{"formula": "Na2SO", "sg": "P31m", "case": "+2% biaxial strain in (0001), no Poisson relaxation", "xc": "PBE0@PBE", "calculated Eg (direct) [eV]": 3.627}
{"formula": "ordered Al0.5In0.5GaS3", "sg": "R3", "case": "uniaxially strained by -1.5% along [11-20]", "xc": "PBE+D3", "calculated Eg (direct) [eV]": 0.930}
{"formula": "LiNbO3-type nickel titanium oxide", "xc": "r²SCAN", "calculated Eg (direct) [eV]": 2.255}
{"formula": "cubic aluminium antimonide", "experiment": "smallest direct gap = 2.3 eV (zincblende, 0 K, at zone centre)", "xc": "HSE06", "calculated Eg (direct) [eV]": 1.993}
{"formula": "wurtzite aluminium nitride", "sg": "P63mc", "experiment": "band gap = 6.2 eV (wurtzite, 298 K)", "xc": "B3PW91", "calculated Eg (direct) [eV]": 6.055}
{"formula": "Rb2PdC2", "sg": "P-3m1", "experiment": "smallest direct gap = 2.77 eV (powder, diffuse reflectance)", "xc": "revPBE", "calculated Eg (direct) [eV]": 1.601}
{"formula": "ordered Sc0.125In0.125Ga0.5Al0.25N", "sg": "I-4m2", "xc": "PBE", "calculated Eg (direct) [eV]": 1.687}
{"formula": "InAlP2", "sg": "P3m1", "case": "+1% uniaxial strain along [1-100]", "experiment": "Al0.5In0.5P (alloy, F-43m): smallest direct gap = 2.69 eV (film, 5 K)", "xc": "HSE06@PBE", "calculated Eg (direct) [eV]": 2.072}
{"formula": "LaY3O6", "sg": "Cm", "case": "uniaxially strained by -0.8% along [001]", "xc": "LDA", "calculated Eg (direct) [eV]": 4.126}
{"formula": "Ge2SiN4", "sg": "R3m", "xc": "PBE0@PBE", "calculated Eg (direct) [eV]": 3.762}
{"formula": "GaSbO4 (gallium antimonate)", "sg": "P3121", "xc": "PBEsol+D3", "calculated Eg (direct) [eV]": 2.166}
{"formula": "ordered Mg0.2Cd0.8O", "sg": "R-3m", "xc": "PBEsol", "remark": "doubtful: the gap is so narrow that the bands may be crossed or inverted", "calculated Eg (direct) [eV]": 0.056}
{"formula": "WMo3SeTe7", "sg": "P3m1", "case": "+0.75% biaxial strain in the (0001) plane", "xc": "optB88-vdW", "calculated Eg (direct) [eV]": 0.696}
{"formula": "MgCd2O3", "sg": "P-3m1", "case": "-1% (0001) biaxial strain", "xc": "HSE06@PBE", "calculated Eg (direct) [eV]": 1.892}
{"formula": "ordered In0.5Ga0.5Se", "case": "two-dimensional structure", "xc": "HSE06", "calculated Eg (direct) [eV]": 2.675}
{"formula": "ordered CdS0.5Te0.5", "sg": "P-4m2", "case": "+1% (110) biaxial strain", "xc": "PBE", "calculated Eg (direct) [eV]": 0.392}
{"formula": "Mg2CdZn3O6", "sg": "Cm", "case": "-2.25% uniaxial strain along [001]", "xc": "vdW-DF-cx", "calculated Eg (direct) [eV]": 1.218}
{"formula": "Cs2LiLaCl6", "sg": "P4/mmm", "xc": "r²SCAN0", "calculated Eg (direct) [eV]": 5.985}
{"formula": "GeSc2Se2Te2", "sg": "I-4m2", "case": "-2.4% biaxial strain in the (001) plane", "xc": "WC", "remark": "doubtful: the gap is so narrow that the bands may be crossed or inverted", "calculated Eg (direct) [eV]": 0.251}
{"formula": "ReO3-type aluminum trifluoride", "case": "uniaxially strained by -1.5% along [001]", "experiment": "unstrained AlF3 (R-3c): band gap = 11.0 eV (approximate value)", "xc": "SCAN", "calculated Eg (direct) [eV]": 9.522}
{"formula": "Na2ZnTe2", "sg": "P21/c", "xc": "WC", "calculated Eg (direct) [eV]": 1.617}
{"formula": "AlGa2P3O12", "sg": "C2", "case": "+1% uniaxial strain along [010]", "xc": "HSE06@PBE", "calculated Eg (direct) [eV]": 6.652}
{"formula": "wurtzite indium(III) arsenide", "case": "uniaxially strained by +1% along [1-100]", "experiment": "InAs (wurtzite, P63mc): band gap = 0.44 eV (nanostructure, 300 K, polarized photocurrent spectroscopy)", "xc": "mBJ", "calculated Eg (direct) [eV]": 0.332}
{"formula": "ReO3-type tungstic oxide", "case": "+0.75% (001) biaxial strain", "experiment": "unstrained WO3 (P21/c): smallest direct gap = 3.5 eV (direct optical gap, photoelectrochemical)", "xc": "HSE06@PBE", "calculated Eg (direct) [eV]": 3.186}